C5H8N2O4S (P21/c): calculated and measured properties

Volume. Calculations give 9.21 Å³/atom with r2SCAN+rVV10. Measurements give 9.71 Å³/atom (120 K, diffraction).